According to a learned potential, at 300 K with vibrations, on a structure that the potential relaxed and DFT didn't, MoFe2B in Cmcm has a finite-temperature volume V at 300 K (MLIP, vibrations included) of 10.61 Å^3/atom.

At the a learned potential, at 300 K with vibrations, on a structure that the potential relaxed and DFT didn't level, Y2ScIr in Pnma shows a finite-temperature volume V at 300 K (MLIP, vibrations included) of 25.02 Å^3/atom.

According to a learned potential, at 300 K with vibrations, on a structure that the potential relaxed and DFT didn't, Ba$_{4}$SrRh$_{6}$Sb$_{6}$ in Im$\bar{3}$m, no. 229 has a finite-temperature volume V at 300 K (MLIP, vibrations included) of 24.83 Å^3/atom.

At the a learned potential, at 300 K with vibrations, on a structure that the potential relaxed and DFT didn't level, NiPd$_{2}$Zn$_{4}$Ga in I4/mcm, no. 140 shows a finite-temperature volume V at 300 K (MLIP, vibrations included) of 14.26 Å^3/atom.

According to a learned potential, at 300 K with vibrations, on a structure that the potential relaxed and DFT didn't, Li$_{3}$Cu$_{2}$SbO$_{6}$ in C2/c, no. 15 has a finite-temperature volume V at 300 K (MLIP, vibrations included) of 9.61 Å^3/atom.

At the a learned potential, at 300 K with vibrations, on a structure that the potential relaxed and DFT didn't level, K$_{2}$Sr$_{2}$PbO$_{5}$ in C2/m, no. 12 shows a finite-temperature volume V at 300 K (MLIP, vibrations included) of 16.45 Å^3/atom.

At the a learned potential, at 300 K with vibrations, on a structure that the potential relaxed and DFT didn't level, Ca4Rh7P6 in Im-3m shows a finite-temperature volume V at 300 K (MLIP, vibrations included) of 15.81 Å^3/atom.

According to a learned potential, at 300 K with vibrations, on a structure that the potential relaxed and DFT didn't, Zn$_{17}$V$_{6}$O$_{32}$ in P$\bar{1}$, no. 2 has a finite-temperature volume V at 300 K (MLIP, vibrations included) of 10.94 Å^3/atom.

According to a learned potential, at 300 K with vibrations, on a structure that the potential relaxed and DFT didn't, DyRhBi in F$\bar{4}$3m, no. 216 has a finite-temperature volume V at 300 K (MLIP, vibrations included) of 23.95 Å^3/atom.

At the a learned potential, at 300 K with vibrations, on a structure that the potential relaxed and DFT didn't level, Zr5Pd3H in P63/mcm shows a finite-temperature volume V at 300 K (MLIP, vibrations included) of 17.57 Å^3/atom.

According to a learned potential, at 300 K with vibrations, on a structure that the potential relaxed and DFT didn't, La$_{4}$Ge$_{3}$ in I$\bar{4}$3d, no. 220 has a finite-temperature volume V at 300 K (MLIP, vibrations included) of 29.25 Å^3/atom.

At the a learned potential, at 300 K with vibrations, on a structure that the potential relaxed and DFT didn't level, Fe$_{3}$Co$_{2}$B$_{4}$ in Immm, no. 71 shows a finite-temperature volume V at 300 K (MLIP, vibrations included) of 8.71 Å^3/atom.

According to a learned potential, at 300 K with vibrations, on a structure that the potential relaxed and DFT didn't, MgIr$_{2}$Ga in Fm$\bar{3}$m, no. 225 has a finite-temperature volume V at 300 K (MLIP, vibrations included) of 14.06 Å^3/atom.

At the a learned potential, at 300 K with vibrations, on a structure that the potential relaxed and DFT didn't level, LuPdAs in Pnma shows a finite-temperature volume V at 300 K (MLIP, vibrations included) of 18.23 Å^3/atom.

At the a learned potential, at 300 K with vibrations, on a structure that the potential relaxed and DFT didn't level, NbP4 in C2/c shows a finite-temperature volume V at 300 K (MLIP, vibrations included) of 17.18 Å^3/atom.

According to a learned potential, at 300 K with vibrations, on a structure that the potential relaxed and DFT didn't, LaCo$_{2}$B$_{2}$ in P2$_{1}$/c, no. 14 has a finite-temperature volume V at 300 K (MLIP, vibrations included) of 13.03 Å^3/atom.

According to a learned potential, at 300 K with vibrations, on a structure that the potential relaxed and DFT didn't, LuCo$_{4}$B$_{4}$ in P4$_{2}$/n, no. 86 has a finite-temperature volume V at 300 K (MLIP, vibrations included) of 10.04 Å^3/atom.

At the a learned potential, at 300 K with vibrations, on a structure that the potential relaxed and DFT didn't level, Ir$_{5}$Cu$_{2}$SiB$_{2}$ in P4/mbm, no. 127 shows a finite-temperature volume V at 300 K (MLIP, vibrations included) of 12.15 Å^3/atom.

According to a learned potential, at 300 K with vibrations, on a structure that the potential relaxed and DFT didn't, OsTe$_{2}$ in Pa$\bar{3}$, no. 205 has a finite-temperature volume V at 300 K (MLIP, vibrations included) of 21.88 Å^3/atom. Experiment gives OsTe2 (Pa-3) a volume of 21.81 Å³/atom (diffraction).

At the a learned potential, at 300 K with vibrations, on a structure that the potential relaxed and DFT didn't level, the Pr-Pd-Hg-Tl compound PrPd2Hg4Tl3 in I4/mmm shows a finite-temperature volume V at 300 K (MLIP, vibrations included) of 23.48 Å^3/atom.

According to a learned potential, at 300 K with vibrations, on a structure that the potential relaxed and DFT didn't, Y2Cd14Zn3 in R-3m has a finite-temperature volume V at 300 K (MLIP, vibrations included) of 20.85 Å^3/atom.

At the a learned potential, at 300 K with vibrations, on a structure that the potential relaxed and DFT didn't level, Ho2InGe2 in P4/mbm shows a finite-temperature volume V at 300 K (MLIP, vibrations included) of 22.24 Å^3/atom. Measurements on Ho2InGe2 (P4/mbm) find a volume of 21.81 Å³/atom (120 K, diffraction).

According to a learned potential, at 300 K with vibrations, on a structure that the potential relaxed and DFT didn't, Sc$_{3}$SnB in Pm$\bar{3}$m, no. 221 has a finite-temperature volume V at 300 K (MLIP, vibrations included) of 19.98 Å^3/atom. As measured, it has a volume of 19.10 Å³/atom (diffraction).

According to a learned potential, at 300 K with vibrations, on a structure that the potential relaxed and DFT didn't, Mo$_{4}$Ni$_{3}$Al$_{5}$B$_{4}$ in Pmmm, no. 47 has a finite-temperature volume V at 300 K (MLIP, vibrations included) of 11.58 Å^3/atom.

According to a learned potential, at 300 K with vibrations, on a structure that the potential relaxed and DFT didn't, Tl$_{2}$Ba$_{2}$O$_{3}$ in I2$_{1}$3, no. 199 has a finite-temperature volume V at 300 K (MLIP, vibrations included) of 20.73 Å^3/atom.

At the a learned potential, at 300 K with vibrations, on a structure that the potential relaxed and DFT didn't level, Zr6RhGe2 in P-62m shows a finite-temperature volume V at 300 K (MLIP, vibrations included) of 19.97 Å^3/atom.

According to a learned potential, at 300 K with vibrations, on a structure that the potential relaxed and DFT didn't, CuZn$_{3}$ in Pnma, no. 62 has a finite-temperature volume V at 300 K (MLIP, vibrations included) of 13.82 Å^3/atom.

According to a learned potential, at 300 K with vibrations, on a structure that the potential relaxed and DFT didn't, Dy$_{3}$Hg$_{3}$Sn$_{2}$ in Cmcm, no. 63 has a finite-temperature volume V at 300 K (MLIP, vibrations included) of 24.78 Å^3/atom.

At the a learned potential, at 300 K with vibrations, on a structure that the potential relaxed and DFT didn't level, Li4TiO4 in Cmcm shows a finite-temperature volume V at 300 K (MLIP, vibrations included) of 10.05 Å^3/atom.

According to a learned potential, at 300 K with vibrations, on a structure that the potential relaxed and DFT didn't, Yb$_{2}$InPb$_{2}$ in Cmmm, no. 65 has a finite-temperature volume V at 300 K (MLIP, vibrations included) of 27.79 Å^3/atom.

At the a learned potential, at 300 K with vibrations, on a structure that the potential relaxed and DFT didn't level, YTiGe in P4/nmm, no. 129 shows a finite-temperature volume V at 300 K (MLIP, vibrations included) of 20.93 Å^3/atom. In the lab, it shows a volume of 20.85 Å³/atom (diffraction).

According to a learned potential, at 300 K with vibrations, on a structure that the potential relaxed and DFT didn't, CsLa2CuSe4 in Cmcm has a finite-temperature volume V at 300 K (MLIP, vibrations included) of 29.99 Å^3/atom. In experiments on CsLa2CuSe4 (Cmcm), the volume is 29.83 Å³/atom (diffraction).